Computed values

Crystal, Space group, System, Functional, Remark, Result, experiment
IrRu₂, "C2/m, No. 12", "(001) facet, thickness t = 18.7 Å", vdW-DF-cx, -, workfunction 4.97 eV, -
Mn2SiGe, P21, -, DFT-PBE, -, V/N 12.2 Å3/atom, -
ZnCdSi₂Bi₄, "I4̄, No. 82", -, SevenNet-0 (machine-learned potential), -, V/N 33.2 Å3/atom, -
Hf₄PbSrBa₂O₁₂, "I4/mmm, No. 139", -, SevenNet-l3i5 (machine-learned potential), -, E_f -3.17 eV/atom, -
GeSi5P8, Pm, -, PET-OMat-S (machine-learned potential), -, E_f 0.02 eV/atom, -
SnGe₆Si₃, "R3m, No. 160", "gallium-for-germanium substitution (site 3 of 6), site fraction 1/18", DFT-r2SCAN, -, unit-cell edge length a 4.008 Å; unit-cell parameter c 49.67 Å; average nearest-neighbor distance at the 4-coordinate dopant site 2.440 Å; relative change in mean atomic volume -0.183 %, -
AlInCu₂O₄, "C2/m, No. 12", "neutral interstitial hydrogen, (001) biaxial strain ε = -0.5% (indexed on the ordered crystal's axes), 32 atoms per cell, elemental reference states", DFT-PBE, doubtful: it includes the strain energy of another functional's geometry, ΔEf 0.73 eV, -
Sn₃HfO₈, "C2/m, No. 12", "fluorine-for-oxygen substitution (site 3 of 3), site fraction 1/16", DFT (LDA), -, unit-cell edge length a 9.559 Å; unit cell dimension b 6.459 Å; unit-cell parameter c 4.780 Å; average nearest-neighbor distance at the 3-coordinate dopant site 2.167 Å; relative change in mean atomic volume 2.540 %, -
PdSe₂, "Pa3̄, No. 205", "(010) facet, thickness t = 9.4 Å", DFT-PBEsol, -, workfunction 4.82 eV, "PdSe2 (puckered pentagonal layered, Pbca): work function 4.88 eV (film, 20 layers, Kelvin probe force microscopy)"
Ag2CuSn, P21/m, "(010) surface, 4.6 Å film", PET-OMAD-S (machine-learned potential), -, surface energy 0.84 J/m^2, -
NaLiSbNbO6, R3, "Ti substituting for Sb, 1 in 4", DFT-r2SCAN, doubtful: it includes the strain energy of another functional's geometry, ΔE_sub -3.07 eV, -
MoTiN₂, -, "slab cut parallel to the (101̄0) plane, approximately 7 Å thick, with C on the outermost N sites", DFT-PBEsol, -, theoretical energy gap 0.00 eV, -
Ga₃As₂Sb, "Imm2, No. 44", -, PET-OMat-S (machine-learned potential), -, V/N 25.8 Å3/atom, -
HfZrO4, I41/a, "Cu substituting for Zr, 1 in 4", DFT-PBEsol, -, net spin magnetization integrated over the cell 1 μ_B; largest single-site spin moment (m_max) 0.334 μ_B, -
Cd₄Te₃Se, "P4̄3m, No. 215", "bismuth-for-selenium substitution, site fraction 1/4", DFT-PBEsol, -, ΔE_sub 2.09 eV, -
Ba2SrHf2TiO9, Cmmm, -, MACE-MPA-0 (machine-learned potential), -, polycrystalline shear modulus in the Voigt-Reuss-Hill approximation 97.51 GPa; polycrystalline Young's modulus (Hill) 243.8 GPa; highest Γ-point phonon frequency of the simulation cell 770.5 cm⁻¹; VRH Poisson's ratio 0.250; polycrystalline longitudinal sound velocity 6.380 km s⁻¹; polycrystalline transverse sound velocity 3.683 km s⁻¹, -
BiSb3Se5S, Pm, -, rev-vdW-DF2, -, density 6.134 g/cm³; mean nearest-neighbor separation 2.812 Å; unit-cell edge length a 7.041 Å; unit cell dimension b 4.061 Å; unit-cell parameter c 19.11 Å; conventional unit cell angle β 97.14 °, -
galena (PbS), "Fm3̄m, No. 225", "(001) facet, thickness t = 12.0 Å", DFT-PBE, -, mean nearest-neighbor separation 2.742 Å; film thickness measured between the outermost atomic centers 8.932 Å; shortest interatomic distance 2.736 Å, -
half-Heusler PtYSb, -, "arsenic-for-antimony substitution, site fraction 1/8", PET-OMat-S+D3(BJ) (machine-learned potential), -, ΔE_sub 0.43 eV, -
ZrO₂, "Pca2₁, No. 29", "(100) facet, thickness t = 7.9 Å", DFT-PBE, doubtful: it includes the strain energy of another functional's geometry, surface energy 1.06 J/m^2, "ZrO2 (amorphous): mean surface energy 0.7 J/m² (surface enthalpy, derived from experimental data)"
LaAuAl3, I4mm, "Si substituting for Al (4-fold site), 1 in 15", DFT-PBEsol, -, ΔE_sub 0.12 eV, -
4H-Ag, P63/mmc, "(0001) surface, 4.7 Å film", DFT-PBEsol, -, surface energy 0.98 J/m^2, Ag (Fm-3m): mean surface energy 1.086 J/m²
NiPdMn₂, -, "slab cut parallel to the (110) plane, ~8 Å thick, indexed on the ordered crystal's axes", DFT-PBEsol, -, unit-cell edge length a 4.052 Å; unit cell dimension b 6.382 Å; mean nearest-neighbor separation 2.478 Å; vertical distance between the top and bottom atoms 6.182 Å, -
Y2Bi2Se3Te3, Cm, -, PBE+D3(BJ), -, E_f -1.01 eV/atom, -
CuPt-ordered In₂SbAs, -, -, DFT-PBEsol, -, E_f -0.11 eV/atom, -
MoSeTe, -, "neutral Te-on-Se antisite (site 1 of 2) in a sheet, 36-atom cell", optB88-vdW, doubtful, ionisation energy 5.04 eV, -
Al₃Ga₂P₅, "Cm, No. 8", "neutral phosphorus-site vacancy (site 1 of 5), 30-atom supercell", DFT (LDA), doubtful, net spin magnetization integrated over the cell 0.000 μ_B; largest single-site spin moment (m_max) 0.000 μ_B, -
wurtzite ZnSe, "P6₃mc, No. 186", "(112̄0) facet, thickness t = 11.9 Å", HSE06+D3(BJ), -, theoretical energy gap 3.05 eV, "bulk ZnSe (wurtzite, P63mc): band gap 2.8 eV (0 K, direct)"
AlSc₂YN₄, "P2/m, No. 10", "silicon-for-aluminum substitution, site fraction 1/4", PET-OMat-S (machine-learned potential), -, ΔE_sub 2.06 eV, -
AlIn₂Sb₃, "I4̄m2, No. 119", "(100) facet, thickness t = 6.8 Å", PBEsol+D3(BJ), -, theoretical min. direct gap 0.641 eV, -
Hf2SnS2Se4, Cm, -, r2SCAN+D3(BJ), -, E_f -1.23 eV/atom, -
In₂TeSe, -, 2D form, revTPSS, doubtful, EA 4.25 eV, -